{"compound": "La2NiZn", "space_group": "Amm2, No. 38", "system": "+3% (001) biaxial strain", "method": "HISS", "remark": "without LO-TO splitting", "highest optical phonon frequency at Γ [1/cm]": 164}
{"compound": "indium phosphide (InP)", "space_group": "Fm-3m, No. 225", "system": "at the lattice parameters of ScP", "method": "DFT (r2SCAN)", "remark": "without LO-TO splitting", "highest optical phonon frequency at Γ [1/cm]": 217, "measured": "unstrained InP (zinc blende (B3), F-43m): highest zone-centre phonon 306.9 cm⁻¹ (confocal micro-Raman)"}
{"compound": "Be2Zn3Se5", "space_group": "R3m, No. 160", "method": "MACE-MPA-0 (machine-learned potential)", "remark": "without LO-TO splitting", "highest optical phonon frequency at Γ [1/cm]": 532}
{"compound": "Ga2Sc3N5", "space_group": "C2/m", "method": "hybrid DFT (HSE06)", "remark": "without LO-TO splitting", "highest optical phonon frequency at Γ [1/cm]": 701}
{"compound": "CdGaAlSSe3", "space_group": "P1, No. 1", "method": "DFT (r2SCAN)", "remark": "without LO-TO splitting", "highest optical phonon frequency at Γ [1/cm]": 416}
{"compound": "delafossite copper gallium oxide", "space_group": "R-3m, No. 166", "system": "under uniaxial strain of +1.6% in the [0001] direction, other dimensions fixed", "method": "DFT (LDA)", "remark": "without LO-TO splitting", "highest optical phonon frequency at Γ [1/cm]": 700, "measured": "unstrained CuGaO2 (rhombohedral delafossite, R-3m): highest zone-centre phonon 729 cm⁻¹ (Raman spectroscopy)"}
{"compound": "LuScTe2BrCl", "space_group": "Pmm2, No. 25", "method": "HSE06+D3", "remark": "without LO-TO splitting", "highest optical phonon frequency at Γ [1/cm]": 280}
{"compound": "AgMgBO3", "space_group": "P-1, No. 2", "method": "DFT (r2SCAN)", "remark": "without LO-TO splitting", "highest optical phonon frequency at Γ [1/cm]": 1262}
{"compound": "SrCu2O2", "space_group": "I4_1/amd, No. 141", "system": "under uniaxial strain of -0.8% in the [110] direction", "method": "DFT (PBEsol)", "remark": "without LO-TO splitting", "highest optical phonon frequency at Γ [1/cm]": 610}
{"compound": "SiGe3O8", "space_group": "P-4", "system": "+1.2% biaxial strain in the (001) plane", "method": "DFT (PBEsol)", "remark": "without LO-TO splitting", "highest optical phonon frequency at Γ [1/cm]": 1006}
{"compound": "TbY2Si6", "space_group": "R-3m, No. 166", "method": "DFT (PBEsol)", "remark": "not the ground state; without LO-TO splitting", "highest optical phonon frequency at Γ [1/cm]": 443}
{"compound": "MgCdPb2As4", "space_group": "I-4, No. 82", "method": "DFT (r2SCAN)", "remark": "without LO-TO splitting", "highest optical phonon frequency at Γ [1/cm]": 287}